First-principles data

We ran GGA-PBEsol on Y4GeBiSe2 in Imma ((001) in-plane biaxial strain of -3%, no out-of-plane cell relaxation) and found that its density of states within about 0.4 eV of the Fermi level is 0.286 states/eV per atom, its energy relative to the unstrained cell is 31.15 meV/atom and its mean in-plane stress, positive in tension is -7.064 GPa. When SrCaFeGeO6 in P42/mmc is calculated with r²SCAN, the density of states within about 0.4 eV of the Fermi level is 0.126 states/eV per atom, the spin polarisation near the Fermi level is 61.04 %, the largest spin moment on one atom is 3.421 μB and the energy relative to the F-43m order is -10.53 meV/atom. We ran GGA-PBEsol on Sr3Au2Sn3Pb in P1 (67% unlike-species pairs, Cm ordering) and found that its density of states within about 0.4 eV of the Fermi level is 0.396 states/eV per atom and its energy relative to the Cm order with 33% unlike pairs is -8.778 meV/atom. We ran MS-B86bl on BAl6N6Sb in R3m and found that its density of states within about 0.4 eV of the Fermi level is 0.070 states/eV per atom. We ran r²SCAN on Nb6W5Ni in Immm and found that its density of states within about 0.4 eV of the Fermi level is 0.717 states/eV per atom, its shear modulus (Hill average) is 89.19 GPa, its Young's modulus (Hill average) is 237.2 GPa, its Poisson's ratio (Hill average) is 0.330, its longitudinal speed of sound in a polycrystal is 5.218 km/s and its transverse speed of sound in a polycrystal is 2.631 km/s. In experiments on MnF3 (monoclinic, C2/c), the ordered moment is 4 μB (for Mn, 4.2 K). We ran WC on manganic fluoride in C2/c (udud magnetic order) and found that its density of states within about 0.4 eV of the Fermi level is 0.591 states/eV per atom, its largest spin moment on one atom is 3.355 μB and its energy relative to the parallel start is 294.4 meV per Mn atom. We ran BEEF-vdW on Pd8SbP2 in C2/m (+1.5% isotropic strain within the (100) plane) and found that its density of states within about 0.4 eV of the Fermi level is 0.414 states/eV per atom. As measured, PtMn (P4/mmm) has an ordered moment of 4.3 μB (powder, for Mn, 295 K, neutron diffraction). When PtMn in P4/mmm is calculated with MS-PBEl (remark: doubtful: the run may have ended in a false, metastable or unconverged electronic or spin state), the density of states within about 0.4 eV of the Fermi level is 0.428 states/eV per atom and the largest spin moment on one atom is 3.798 μB. We ran r²SCAN on Na3Cu3Zn2NiO6 in P31m (remark: doubtful: the average over energy may be far from the value at the Fermi level itself, and can even change the other way) and found that its density of states within about 0.4 eV of the Fermi level is 0.325 states/eV per atom. We ran GGA-PBEsol on MnNi12Ag3 in P4/mmm and found that its density of states within about 0.4 eV of the Fermi level is 1.434 states/eV per atom, its spin polarisation near the Fermi level is -36.13 %, its shear modulus (Hill average) is 83.11 GPa, its Young's modulus (Hill average) is 218.0 GPa, its elastic constant C11 is 255.1 GPa and its elastic constant C12 is 162.7 GPa. When Hf3TiC2S2 in P-3m1 (-1.2% isotropic strain within the (0001) plane) is calculated with GGA-PBEsol (remark: doubtful: the average over energy may be far from the value at the Fermi level itself, and can even change the other way), the density of states within about 0.4 eV of the Fermi level is 0.200 states/eV per atom. When Cu4Cd3GeBi4 in P-43m is calculated with PBEsol+D3(BJ), the density of states within about 0.4 eV of the Fermi level is 0.357 states/eV per atom.